DFT results

Compound  Symmetry  Case  Functional  Result  experiment
FeB-type titanium monosilicide  -  -  DFT (PBEsol)  unit-cell parameter a 6.457 Å; b-axis length 3.622 Å; unit cell dimension c 4.965 Å; ρ 4.344 g cm⁻³; average nearest-neighbor distance ⟨d_NN⟩ 2.468 Å  a = 6.55, b = 3.64, c = 4.99 Å (published cell of synthetic TiSi, on the paper's own axes), density = 4.34 g/cm³ (FeB type)
T2-MgAl2C2  P-3m1  -  DFT (PBEsol)  unit-cell parameter a 3.375 Å; unit cell dimension c 5.773 Å; ρ 2.983 g cm⁻³; average nearest-neighbor distance ⟨d_NN⟩ 2.101 Å  a = 3.377 Å
tetragonal perovskite lead(II) titanate  -  -1% (001) biaxial strain  DFT (PBEsol)  unit-cell parameter a 3.823 Å; ρ 7.810 g cm⁻³; average nearest-neighbor distance ⟨d_NN⟩ 1.982 Å; minimum first-shell distance around O 1.754 Å; distance from O to its farthest first-shell neighbor 1.961 Å; ε_⊥ (normal to the (001) plane) 3.504 %  unstrained PbTiO3 (tetragonal perovskite, P4mm): a = 3.9, c = 4.142 Å (298 K, X-ray powder diffraction); unstrained PbTiO3 (tetragonal, P4mm): density = 7.999 g/cm³ (single crystal)
3R-copper indium oxide  -  -  DFT (PBEsol)  unit-cell parameter a 3.310 Å; unit cell dimension c 17.31 Å; ρ 6.381 g cm⁻³; average nearest-neighbor distance ⟨d_NN⟩ 1.915 Å; mean nearest-neighbour (NN) distance of indium for a coordination number of 6 2.185 Å  a = 3.292, c = 17.388 Å (delafossite)
rhombohedral potassium metaniobate  -  -0.5% uniaxial strain parallel to [0001]  DFT (PBEsol)  unit-cell parameter a 5.663 Å; unit cell dimension c 6.911 Å; ρ 4.672 g cm⁻³; average nearest-neighbor distance ⟨d_NN⟩ 2.073 Å; minimum first-shell distance around Nb 1.904 Å; distance from Nb to its farthest first-shell neighbor 2.105 Å  unstrained KNbO3 (perovskite type): density = 4.62 g/cm³ (X-ray cell volume)
half-Heusler HfNiSi  -  at 4 GPa  DFT (PBEsol)  unit-cell parameter a 5.677 Å; ρ 9.629 g cm⁻³; average nearest-neighbor distance ⟨d_NN⟩ 2.458 Å; minimum first-shell distance around Hf 2.458 Å; distance from Hf to its farthest first-shell neighbor 2.458 Å; volume change -2.242 %  -
BeTe  F-43m  -  DFT (PBEsol)  unit-cell parameter a 5.612 Å; ρ 5.134 g cm⁻³; average nearest-neighbor distance ⟨d_NN⟩ 2.430 Å; minimum first-shell distance around Be 2.430 Å; distance from Be to its farthest first-shell neighbor 2.430 Å  a = 5.626 Å (sphalerite, 298 K), density = 5.09 g/cm³
ScGaN2  R-3m  -  DFT (PBEsol)  unit-cell parameter a 3.109 Å; unit cell dimension c 14.77 Å; ρ 5.750 g cm⁻³; average nearest-neighbor distance ⟨d_NN⟩ 2.163 Å; minimum first-shell distance around Sc 2.203 Å; distance from Sc to its farthest first-shell neighbor 2.203 Å  -
tetragonal palladous oxide  P4₂/mmc, tetragonal  at 5 GPa  DFT (PBEsol)  unit-cell parameter a 2.995 Å; unit cell dimension c 5.334 Å; ρ 8.497 g cm⁻³; average nearest-neighbor distance ⟨d_NN⟩ 2.005 Å; minimum first-shell distance around O 2.005 Å; distance from O to its farthest first-shell neighbor 2.005 Å  PdO (P42/mmc) at ambient pressure: density = 8.3 g/cm³; PdO (tetragonal, P42/mmc) at ambient pressure: a = 3.036, c = 5.34 Å
InPS4  I-4  -  DFT (PBEsol)  unit-cell parameter a 5.649 Å; unit cell dimension c 8.962 Å; ρ 3.182 g cm⁻³; average nearest-neighbor distance ⟨d_NN⟩ 2.124 Å  a = 5.59 Å (tetragonal), density = 3.177 g/cm³ (tetragonal, calculated from X-ray cell)
brucite MgH₂O₂  -  -1% uniaxial strain parallel to [112̄0]  PBE+D3(BJ)  unit-cell parameter a 3.151 Å; unit cell dimension c 4.591 Å; ρ 2.469 g cm⁻³; average nearest-neighbor distance ⟨d_NN⟩ 1.190 Å; minimum first-shell distance around O 0.965 Å; distance from O to its farthest first-shell neighbor 0.965 Å  unstrained MgH2O2 (CdI2 type (C6), P-3m1): a = 3.12, c = 4.73 Å; unstrained MgH2O2 (brucite, P-3m1): density = 2.4 g/cm³
trigonal BeCdSSe  P3m1, trigonal  -0.75% (0001) biaxial strain  DFT (PBEsol)  unit-cell parameter a 3.769 Å; unit cell dimension c 6.606 Å; ρ 4.750 g cm⁻³; average nearest-neighbor distance ⟨d_NN⟩ 2.279 Å; minimum first-shell distance around Se 2.193 Å; distance from Se to its farthest first-shell neighbor 2.193 Å  -
Ba2N  R-3m  at 1 GPa  r2SCAN meta-GGA  unit-cell parameter a 3.963 Å; unit cell dimension c 22.48 Å; ρ 4.703 g cm⁻³; average nearest-neighbor distance ⟨d_NN⟩ 2.730 Å; minimum first-shell distance around N 2.730 Å; distance from N to its farthest first-shell neighbor 2.730 Å  Ba2N (R-3m) at ambient pressure: a = 4.029, c = 22.425 Å (293 K, diffraction)
tetragonal strontium hydride chloride  P4/nmm, tetragonal  -  DFT (PBEsol)  unit-cell parameter a 4.057 Å; unit cell dimension c 6.871 Å; ρ 3.643 g cm⁻³; average nearest-neighbor distance ⟨d_NN⟩ 2.655 Å; mean nearest-neighbour (NN) distance of chlorine for a coordination number of 9 3.092 Å  a = 4.105 Å (powder, Guinier X-ray diffraction), density = 3.52 g/cm³ (PbFCl type)
orthorhombic SiS2  Ibam  +1.2% uniaxial strain along [100]  PBE+D3(BJ)  unit-cell parameter a 5.449 Å; b-axis length 9.428 Å; unit cell dimension c 5.525 Å; ρ 2.158 g cm⁻³; average nearest-neighbor distance ⟨d_NN⟩ 2.142 Å; minimum first-shell distance around S 2.142 Å  SiS2 (Ibam): a = 5.564 Å (structure determination, on the paper's own axes); unstrained SiS2 (Ibam): density = 2.02 g/cm³ (298 K)
HT-lithium cobalt dioxide  -  -  DFT (PBEsol)  unit-cell parameter a 2.815 Å; unit cell dimension c 13.80 Å; ρ 5.148 g cm⁻³; average nearest-neighbor distance ⟨d_NN⟩ 1.951 Å; mean nearest-neighbour (NN) distance of lithium for a coordination number of 6 2.082 Å  a = 2.816, c = 14.056 Å (alpha-NaFeO2 type), density = 5.05 g/cm³ (layered rhombohedral)
beta-carborundum  -  at 8 GPa  DFT (PBEsol)  unit-cell parameter a 4.307 Å; ρ 3.333 g cm⁻³; average nearest-neighbor distance ⟨d_NN⟩ 1.865 Å; minimum first-shell distance around Si 1.865 Å; distance from Si to its farthest first-shell neighbor 1.865 Å; volume change -3.320 %  SiC (fcc, F-43m) at ambient pressure: a = 4.35 Å; SiC (β, F-43m) at ambient pressure: density = 3.2 g/cm³ (powder)
tetragonal ditantalum silicide  I4/mcm, tetragonal  -  DFT (PBEsol)  unit-cell parameter a 6.137 Å; unit cell dimension c 5.039 Å; ρ 13.65 g cm⁻³; average nearest-neighbor distance ⟨d_NN⟩ 2.586 Å  a = 6.157, c = 5.039 Å (Al2Cu type, tetragonal), density = 13.5 g/cm³ (C16)
trigonal GaBPSb  P3m1, trigonal  +3% (0001) biaxial strain  DFT (PBEsol)  unit-cell parameter a 3.854 Å; unit cell dimension c 6.229 Å; ρ 4.834 g cm⁻³; average nearest-neighbor distance ⟨d_NN⟩ 2.178 Å; minimum first-shell distance around Ga 2.375 Å; distance from Ga to its farthest first-shell neighbor 2.375 Å  -
wurtzite zinc telluride  P6₃mc, hexagonal  +2.4% uniaxial strain parallel to [0001]  DFT (PBEsol)  unit-cell parameter a 4.248 Å; unit cell dimension c 7.197 Å; ρ 5.699 g cm⁻³; average nearest-neighbor distance ⟨d_NN⟩ 2.627 Å; minimum first-shell distance around Zn 2.627 Å; distance from Zn to its farthest first-shell neighbor 2.658 Å  unstrained ZnTe (F-43m): density = 5.51 g/cm³ (300 K); unstrained ZnTe (P63mc): a = 4.27, c = 6.99 Å (diffraction)
hexagonal AgAl  P6₃/mmc, hexagonal  -  DFT (PBEsol)  unit-cell parameter a 2.917 Å; unit cell dimension c 8.807 Å; ρ 6.901 g cm⁻³; average nearest-neighbor distance ⟨d_NN⟩ 2.772 Å  -
2H-copper(I) gallium oxide  -  -  DFT (PBEsol)  unit-cell parameter a 2.974 Å; unit cell dimension c 11.43 Å; ρ 6.270 g cm⁻³; average nearest-neighbor distance ⟨d_NN⟩ 1.882 Å  CuGaO2 (R-3m): density = 6.034 g/cm³ (X-ray)
β-molybdenum diboride  R3̄m, rhombohedral  -  DFT (PBEsol)  unit-cell parameter a 3.000 Å; unit cell dimension c 20.80 Å; ρ 7.226 g cm⁻³; average nearest-neighbor distance ⟨d_NN⟩ 1.928 Å; minimum first-shell distance around Mo 2.210 Å; distance from Mo to its farthest first-shell neighbor 2.356 Å  a = 3.015, c = 20.971 Å, density = 7.12 g/cm³ (rhomb)
rhombohedral Ag₂In  R3̄m, rhombohedral  -  DFT (PBEsol)  unit-cell parameter a 3.060 Å; unit cell dimension c 20.79 Å; ρ 9.772 g cm⁻³; average nearest-neighbor distance ⟨d_NN⟩ 2.874 Å  -